silica (SiO2) (No. 5) (-0.75% strain applied along the [100] axis) was studied in EV93, where its calculated smallest direct gap equals 5.775 eV. Experiment gives unstrained SiO2 (P42/mnm) an optical gap of 8.75 eV (single crystal, 290 K, optical absorption threshold).
fergusonite lanthanum niobate ((010) biaxial strain, ε∥ = +2%, ε⊥ = 0) was studied in HSE06, where its calculated band gap equals 5.4 eV. As measured, LaNbO4 (C2/c) has an optical gap of 4.35 eV (from a fit that allows for excitons, at an unstated temperature, by diffuse reflectance, on a powder).
Within r2SCAN, Pd2Co5NiGe4 (No. 42) (remark: doubtful; without LO-TO splitting) is found to have a highest zone-center phonon frequency of 328 cm-1.
CaRhAl4Si2 (No. 123) was studied in r2SCAN, where its density equals 3.584 g/cm³, its mean distance to the nearest neighbour equals 2.543 Å, its lattice constant a equals 4.120 Å, its lattice constant c equals 8.381 Å and its mean distance from the Ca site to its 16 nearest neighbours equals 3.303 Å.